First-principles data

TlSbSe₂ (P1), substitutional sulfur impurity at the selenium site (SSe) (site 2 of 4), 1 of 24 replaced
functional: HSE06 hybrid DFT
calculated largest gap near E_F: 1.170 eV
calculated E_gap (HOMO-LUMO): 1.170 eV
measured: undoped TlSbSe2 (monoclinic, P21): band gap = 0.82 eV (single crystal)

ordered In₀.₆Al₀.₄P₀.₂Sb₀.₈ (R3m), substitutional arsenic impurity at the antimony site (AsSb) (site 2 of 4), 1 of 16 replaced
functional: HSE06 hybrid DFT
calculated largest gap near E_F: 0.328 eV
calculated E_gap (HOMO-LUMO): 0.328 eV

fergusonite LaNbO4 (C2/c), Sc substituting for La, 25% Sc
functional: HSE06 hybrid DFT
calculated largest gap near E_F: 5.189 eV
calculated E_gap (HOMO-LUMO): 5.189 eV
measured: undoped LaNbO4 (monoclinic fergusonite, C2/c): band gap = 4.35 eV (powder, UV-vis diffuse reflectance)

fergusonite yttrium niobate, substitutional lead impurity at the yttrium site (PbY), 1 of 4 replaced
functional: HSE06 hybrid DFT
calculated largest gap near E_F: 2.981 eV
calculated E_gap (HOMO-LUMO): 0.000 eV
measured: undoped YNbO4 (monoclinic fergusonite, C2/c): band gap = 4.55 eV (powder, UV-vis diffuse reflectance)

tetragonal scheelite BVO (I4₁/a), substitutional niobium impurity at the vanadium site (Nb_V), 1 of 4 replaced
functional: mBEEF
calculated largest gap near E_F: 2.383 eV
calculated E_gap (HOMO-LUMO): 2.383 eV

magnesium orthosilicate (P3̄m1), substitutional niobium impurity at the magnesium site (NbMg) (site 2 of 2), 1 of 12 replaced
functional: r2SCAN meta-GGA
calculated largest gap near E_F: 3.819 eV
calculated E_gap (HOMO-LUMO): 1.317 eV
measured: undoped Mg2SiO4 (forsterite, Pnma): band gap = 7.8 eV

Ba2BiTaO6 (C2/m)
functional: optB88-vdW
calculated largest gap near E_F: 2.479 eV
calculated E_gap (HOMO-LUMO): 2.479 eV
measured: Ba2BiTaO6 (R-3): band gap = 3.2 eV (film, 40 nm, optical absorption)

SnPbSSe (Cm)
functional: HSE06 hybrid DFT
calculated largest gap near E_F: 0.520 eV
calculated E_gap (HOMO-LUMO): 0.520 eV